DFT results

NiPtSi2 (space group Pmn21), (010) surface plane, 5.4 Å thick; GGA-PBE; DOS within ~0.2 eV of E_F 0.643 states/eV per atom
orthorhombic caesium lead bromide, (010) surface plane, 4.5 Å thick; GGA-PBEsol; electron affinity 2.5 eV
LiC6 (space group P6/mmm), (10-10) surface plane, 7.5 Å thick; r²SCAN (remark: doubtful: it includes the strain energy of another functional's geometry); E_surf 4.0 J/m^2
HfSnS4 (space group Imma), (110) surface, 10.2 Å film; GGA-PBE; theoretical electronic band gap 1.2 eV
Nb2TaN3 (space group R32), (10-10) surface plane, 4.4 Å thick; r²SCAN; work function Φ 4.0 eV
GeSiO4 (space group I41md), (110) surface, 8.6 Å film; HSE06@PBE; ionization energy 9.8 eV
palladium monogermanide (PdGe), (001) film, roughly 10 angstroms thick; r2SCAN+rVV10; DOS within ~0.2 eV of E_F 0.496 states/eV per atom
Pt2STe2Se (space group P3m1); r2SCAN+rVV10 (remark: doubtful: it includes the strain energy of another functional's geometry); formation energy -0.4 eV atom⁻¹
Ni2Pd2CoFe5 (space group P2/m); GGA-PBE; DOS within ~0.4 eV of E_F 0.850 states/eV per atom; spin polarisation near the Fermi level -59.34 %; maximum local spin moment 2.839 μ_B
α-cristobalite SiO2 (space group P41212); GGA-PBEsol; average volume per atom 15 A^3/atom [experimental value: volume = 14.27 Å³/atom (diffraction)]
MoMn (space group Cmmm), (010) surface, 6.4 Å film; GGA-PBE (remark: doubtful); DOS within ~0.2 eV of E_F 1.229 states/eV per atom; spin polarisation near the Fermi level 16.03 %; maximum local spin moment 2.167 μ_B
barium tin tetrafluoride (BaSnF4) (space group P4/nmm); HSE; theoretical electronic band gap 4.4 eV
CsCl-type AgSc; AM05; average volume per atom 19 A^3/atom [experimental value: volume = 19.86 Å³/atom (diffraction)]
Al6CuPt2 (space group P-3m1), (10-10) surface plane, 10.8 Å thick; GGA-PBEsol; work function Φ 4.4 eV
nickel monoaluminide (NiAl), (110) film, ≈14 Å thick, Al → Fe substitution at the outermost Al sites; GGA-PBEsol; theoretical electronic band gap 0.0 eV
α-VSr2O4 (space group I4/mmm), (001) surface plane, 6.3 Å thick; AM05; theoretical electronic band gap 0.0 eV [experimental value: VSr2O4 (I4/mmm): band gap = 0.2 eV (film, optical conductivity)]
CuAu2 (space group P-3m1); GGA-PBE; a-axis length 2.896 Å; cell parameter along the c axis 6.702 Å
BiSbSe3 (space group Cc), (010) surface, 11.2 Å film; GGA-PBEsol; ionization energy 4.9 eV
SnSSe (space group P3m1), sheet, 2 layers thick; BLYP+D3; cleaving energy 0.4 J/m^2
wurtzite InP (space group P63mc), (11-20) surface, 8.4 Å film; vdW-DF-cx (remark: doubtful: it includes the strain energy of another functional's geometry); E_surf 0.7 J/m^2 [experimental value: InP (F-43m): surface energy = 0.86 J/m² ((110) face, fracture surface energy)]
w-boron nitride (space group P63mc), (11-20) surface plane, 5.1 Å thick; HSE; electron affinity 2.1 eV [experimental value: BN (cubic, F-43m): electron affinity = -0.3 eV]
ferroelectric lithium metatantalate (space group R3c), (11-20) surface plane, 10.3 Å thick; GGA-PBEsol; average nearest-neighbor distance 1.887 Å; slab thickness d between the centres of the outermost atoms 9.661 Å; smallest interatomic separation 1.782 Å
zinc-blende gallium monoarsenide, (110) surface plane, 10.2 Å thick; DFT-LDA (remark: doubtful: it includes the strain energy of another functional's geometry); E_surf 0.8 J/m^2 [experimental value: surface energy = 0.86 J/m² (zinc-blende, (110) face)]
Fe2SeTe (space group Pmmn), (100) surface plane, 5.8 Å thick; DFT-LDA; DOS within ~0.2 eV of E_F 1.159 states/eV per atom; spin polarisation near the Fermi level -43.69 %; maximum local spin moment 1.432 μ_B
NbTaZr2N4 (space group Pmm2); PET-OMAD-S (machine-learned potential); formation energy -1.7 eV atom⁻¹
PdPtTe4 (space group P21/c), neutral platinum-site vacancy, pure-element reservoirs, 24-atom supercell; rVV10 (remark: doubtful); E_form 0.8 eV
Co2Fe (space group P-3m1), (0001) surface plane, 12.3 Å thick; optB88-vdW; DOS within ~0.2 eV of E_F 1.318 states/eV per atom; spin polarisation near the Fermi level -70.92 %; maximum local spin moment 2.473 μ_B
GaAl2In3N6 (space group P31m); HSEsol (remark: doubtful: it includes the strain energy of another functional's geometry); ΔH_mix relative to InGaN2 (P3m1) and InAlN2 (P3m1) -1.160 meV/atom
LiNbO3-type zinc metatitanate; GGA-PBE; a-axis length 5.140 Å; cell parameter along the c axis 13.94 Å; D_calc 5.035 g/cc; average nearest-neighbor distance 1.903 Å; smallest interatomic separation 1.868 Å [experimental value: a = 5.095, c = 13.718 Å (powder X-ray diffraction); ZnTiO3 (R-3): density = 5.12 g/cm³ (298 K)]
CdMgS2 (space group R-3m), neutral oxygen interstitial defect, pure-element reservoirs, 28-atom supercell; GGA-PBE; E_form -0.8 eV
Si7Ge2C2Sn3 (space group Cm); GFN1-xTB (tight binding); highest zone-center phonon frequency of the computed cell 763.2 cm⁻¹
Al2GaP3 (space group P3m1), (11-20) surface plane, 5.8 Å thick; PBE0@PBE; theoretical E_g^dir 1.913 eV